| Crystal | Symmetry | Case | Functional | Remark | Calculated minimum direct band gap [eV] | observed |
|---|---|---|---|---|---|---|
| NiAs-type MnSe | - | +3% isotropic strain within the (0001) plane | PBE | - | 0.508 | MnSe (F-43m): band gap 3.4 eV (film) |
| TiSi5C6 | P3m1 | - | PBE | - | 1.488 | - |
| Mg2SSe | P-4m2 | uniaxial strain ε = +0.8% along [001] | GW (G0W0 from PBE) | - | 4.257 | - |
| Ca4CI4 | I4/mmm | at 3 GPa | PBE | doubtful: the gap is so narrow that the bands may be crossed or inverted | 0.138 | - |
| K4ZnAs2 | R-3m | - | HSE06@PBE | - | 1.449 | - |
| GaInO3 | R3c | -0.8% isotropic strain within the (0001) plane | r²SCAN | - | 2.577 | unstrained GaInO3 (β-Ga2O3 type, C2/m): band gap 3.3 eV (approximate) |
| Al4GaP4As | R3m | - | HSE06+D3(BJ) | - | 2.729 | - |
| GeSi2O6 | C2 | - | PBE0 | - | 7.453 | - |
| 21R-SiC | - | - | PBEsol | - | 2.836 | SiC (3C, F-43m): smallest direct gap 6.0 eV (298 K) |
| SnGeSSe | Pmc21 | +1% isotropic strain within the (001) plane | HSE06@PBE | - | 1.402 | - |
| Al2InYO6 | R32 | - | PBEsol | - | 2.275 | - |
| SnSi4C5 | R3m | +3.6% isotropic strain within the (11-20) plane | mBJ | - | 2.274 | - |
| In2ScBN4 | Pm | - | PBE | - | 0.947 | - |
| TiZrSr2O6 | Amm2 | - | LDA+U | - | 3.275 | - |
| SnZrGeSi3N8 | R3m | +2.4% [0001] uniaxial strain, lateral dimensions fixed | LDA | - | 0.751 | - |
| SnCdO2 | P4mm | on the lattice of SnZnO2 | PBE+D3(BJ) | - | 0.966 | - |